Simulation summary

| compound | symmetry | system | functional | remark | result | measured |
|---|---|---|---|---|---|---|
| Mn6SnGe | P4/mmm | +1% uniaxial strain along [100] | SevenNet-l3i5 (machine-learned potential) | not the ground state | strain energy per atom 0.599 meV/atom; uniaxial stress σ (positive in tension) 1.394 GPa | - |
| NaI | Pm-3m | - | PW91 | - | volume per atom 32.6 A^3/atom | NaI (Fm-3m): volume = 33.90 Å³/atom (diffraction) |
| CsSnClI2 | P4/mmm | - | DFT (PBEsol) | doubtful: the gap is so narrow that the bands may be crossed or inverted | calculated electronic band gap 0.10 eV | - |
| Pd3Sn | P-6m2 | -1.2% biaxial strain in the (0001) plane | DFT-LDA | - | volume per atom 16.0 A^3/atom | unstrained Pd3Sn (Pm-3m): volume = 15.61 Å³/atom (diffraction) |
| Mn3Ni3Sn2 | Pm | -1.2% uniaxial strain along [100] | DFT (PBE) | - | volume per atom 14.1 A^3/atom | - |
| rhombohedral BiSbSTe2 | R3m | - | DFT-LDA | - | volume per atom 28.6 A^3/atom | - |
| rhombohedral Sb2Se3 | R-3m | - | PET-OMat-S+D3(BJ) (machine-learned potential) | - | isotropic shear modulus μ (Hill approximation) 19.88 GPa; isotropic Young's modulus in the Voigt–Reuss–Hill (VRH) scheme 51.16 GPa; stiffness matrix element C11 80.20 GPa; stiffness matrix element C12 27.23 GPa; stiffness matrix element C13 27.85 GPa; stiffness matrix element C33 46.08 GPa | - |
| CsCl-type TiCo | - | - | PW91 | - | net spin moment 0.39 μ_B/atom | - |
| trigonal CoFe | P3m1 | - | r2SCAN+rVV10 | doubtful: it includes the strain energy of another functional's geometry | ΔHf 0.04 eV/atom | - |
| rhombohedral ordered Mg0.2Zn0.8O | R3m | (0001) plane strained biaxially by +1.5% | DFT-LDA | - | me* 0.15 m₀ | - |
| ScAsO4 | I41/a | - | MACE-MPA-0 (machine-learned potential) | - | stiffness matrix element C44 37.43 GPa; Voigt-Reuss-Hill Poisson ratio ν_VRH 0.334; longitudinal acoustic velocity (polycrystalline average) 7.003 km/s; S-wave velocity of the polycrystalline material 3.497 km/s; Debye temperature from elastic wave velocities 528.2 K | - |
| trigonal Al2NP | P3m1 | - | DFT (PBE) | - | minimum optical phonon frequency ω_min at the Γ point (imaginary modes negative) 149.8 cm⁻¹ | - |
| hexagonal Ca2Sc2CAs2 | P-6m2 | +3.6% [0001] uniaxial strain, lateral dimensions fixed | DFT (PBE) | - | minimum optical phonon frequency ω_min at the Γ point (imaginary modes negative) 71.62 cm⁻¹ | - |
| hexagonal ordered Sn0.5Si0.5C | P6_3mc | -0.5% axial strain in the [0001] direction | DFT (PBEsol) | doubtful: it includes the strain energy of another functional's geometry | strain energy per atom -0.452 meV/atom | - |
| orthorhombic Ta2NbMoSe8 | Imm2 | (010) biaxial strain, ε∥ = +3.6%, ε⊥ = 0 | r2SCAN+rVV10 | - | calculated electronic band gap 0.00 eV | - |
| tetragonal LuBiTi2O6 | P4/mmm | at 2 GPa | DFT (r2SCAN) | - | N(E) within ~0.2 eV of EF 0.609 states/eV per atom | - |
| cubic perovskite CsMgF3 | - | +1.5% axial strain in the [111] direction | PBE+D3(BJ) | - | volume per atom 15.1 A^3/atom | - |
| α-NaS | P-62m | (0001) plane strained biaxially by +1.6% | DFT (PBE) | - | me* 0.38 m₀ | - |
| monoclinic TaNbVSi6 | P2 | - | DFT-LDA | doubtful: the k-mesh, or the interpolation on it, may be too coarse | N(E) within ~0.2 eV of EF 0.439 states/eV per atom | - |
| hexagonal Ti6AlSb | P-6m2 | at 7.5 GPa | DFT (r2SCAN) | - | lattice constant a 5.709 Å; c lattice constant 4.617 Å; density 5.555 g/cm^3; mean nearest-neighbor separation 2.833 Å | - |
| L12 Ni3Pt | - | - | DFT (PBE) | doubtful | mean Fermi velocity ⟨vF⟩ 2.324 10⁵ m/s | - |
| hexagonal GaSe | P6_3/mmc | - | r2SCAN+rVV10 | - | N(E) within ~0.2 eV of EF 0.264 states/eV per atom; mean Fermi velocity ⟨vF⟩ 9.262 10⁵ m/s | - |
| Ge3Sn3N8 | R3 | - | PBE0@PBE | - | calculated electronic band gap 2.08 eV | - |
| rhombohedral V2CN | R-3m | - | RPBE | - | N(E) within ~0.2 eV of EF 0.559 states/eV per atom; mean Fermi velocity ⟨vF⟩ 3.667 10⁵ m/s | - |